We ran HSE06@PBE on trigonal MgCd₅Te₆ (space group P3m1, #156) and found that its theoretical smallest direct gap is 1.691 eV.
We ran DFT-r2SCAN on orthorhombic HfWO₅ (space group Pmn2₁, #31) (remark: doubtful) and found that its hole mass (harmonic mean over directions) is 1.646 m_e.
When hexagonal TaMoPt₂Se₈ (space group P-6m2, #187) (under uniaxial strain of -0.8% in the [1-100] direction) is calculated with rev-vdW-DF2, the volume is 21.1 Å³ per atom.
When VSnS4 (space group P3m1) (spins alternating (0001) planes) is calculated with DFT (LDA), the theoretical band gap is 0.00 eV.
When trigonal ordered Ge₀.₂₅Si₀.₇₅ (space group P3m1, #156) is calculated with GFN1-xTB (tight binding) (remark: without LO-TO splitting), the top optical phonon is 444 cm⁻¹. As measured, Ge0.25Si0.75 (diamond-type random alloy, Fd-3m) has a highest zone-centre phonon of 502 cm⁻¹ (film, 300 K, Raman scattering).
When monoclinic Na₃Ag₂Cl₅ (space group C2/m, #12) is calculated with AM05, the volume is 22.0 Å³ per atom.
When rhombohedral ordered Na₀.₅Li₀.₅Ta₀.₅Nb₀.₅O₃ (space group R3, #146) ((10-10) biaxial strain, ε = +2%) is calculated with PET-OMAD-S (machine-learned potential), the energy relative to the unstrained cell is 6.507 meV/atom and the mean in-plane stress, positive in tension is 4.341 GPa.
When triclinic ordered YGaAl₀.₅In₀.₅N₃ (space group P1, #1) (under uniaxial strain of -0.75% in the [001] direction) is calculated with DFT (LDA), the longest distance from Y to its first shell of neighbours is 2.319 Å and the mean transverse strain is 0.289 %.